Calculated properties

When Cu2PtFe (I-4m2, tetragonal) is calculated with DFT (PBEsol), the magnetic moment is 0.83 μB per atom.

We ran TPSSh on Li2ZnGeS4 (Ama2) (remark: doubtful: it includes the strain energy of another functional's geometry) and found that its energy relative to the I-4 order is 14.02 meV/atom.

When Zn4HgCd3Se8 (R3m, rhombohedral) is calculated with WC (remark: doubtful: it includes the strain energy of another functional's geometry), the formation energy is -0.52 eV per atom.

We ran PET-OMAD-S (machine-learned potential) on GaBi2Zr3 (Cmcm, orthorhombic) and found that its lowest optical phonon at the zone centre (negative if imaginary) is 27.70 cm⁻¹.

We ran PET-OMAD-S+D3(BJ) (machine-learned potential) on Cs2KYBr6 (Fm-3m) (+1.2% biaxial strain in the (001) plane) and found that its energy relative to the unstrained cell is 1.565 meV/atom and its mean in-plane stress, positive in tension is 0.540 GPa.

We ran DFT-LDA on SnPdAg (F-43m, cubic) and found that its elastic constant C44 is 9.19 GPa, its Poisson's ratio (Hill average) is 0.458, its longitudinal speed of sound in a polycrystal is 3.747 km/s, its transverse speed of sound in a polycrystal is 1.041 km/s and its elastic Debye temperature is 130.8 K.

We ran AM05 on perovskite MgGeO3 (Pnma) and found that its theoretical band gap is 3.10 eV. Experiment gives MgGeO3 (Pbca) an optical gap of 5.68 eV (polycrystal, 295 K, diffuse reflectance).

We ran DFT (r2SCAN) on MgHg2Zn2Se5 (R3m) and found that its density is 6.056 g/cm³, its mean distance to the nearest neighbour is 2.537 Å, its lattice constant a is 4.177 Å, its lattice constant c is 51.77 Å and its mean distance from the Mg site to its 4 nearest neighbours is 2.561 Å.

When MoMgN2 (P-6m2, hexagonal) is calculated with DFT-LDA (remark: doubtful: it includes the strain energy of another functional's geometry), the formation energy is -1.02 eV per atom.

We ran hybrid DFT (HSE06) on Zn3Cd2MgS6 (P3m1, trigonal) (ordered, space group P3m1, 21% unlike pairs) and found that its formation energy is -0.95 eV per atom.

When L12 Rh3Ti (+3.6% biaxial strain parallel to (110)) is calculated with MACE-MPA-0 (machine-learned potential), the energy relative to the unstrained cell is 46.12 meV/atom and the mean in-plane stress, positive in tension is 13.31 GPa.

We ran r²SCAN+SOC on La2Li2HfZrPt4 (C222) and found that its density of states within about 0.2 eV of the Fermi level is 0.628 states/eV per atom.

When Bi2HoO4Cl (P4/mmm, tetragonal) is calculated with hybrid DFT (HSE06), the largest spin moment on one atom is 3.961 μB.

When MnLaSbO6 (P312, trigonal) is calculated with HISS, the theoretical band gap is 4.87 eV.

When Mo5W3 (Imm2, orthorhombic) is calculated with PET-OMAD-S (machine-learned potential), the bulk modulus is 274 GPa.

When Cu4CaSbAs (Cmmm, orthorhombic) (under 12 GPa pressure) is calculated with OFR2, the reflectance at 589 nm is 53.12 %, the refractive index at 589 nm is 3.563, the extinction coefficient at 589 nm is 3.095, the refractive index at 193 nm is 1.594 and the extinction coefficient at 193 nm is 1.950.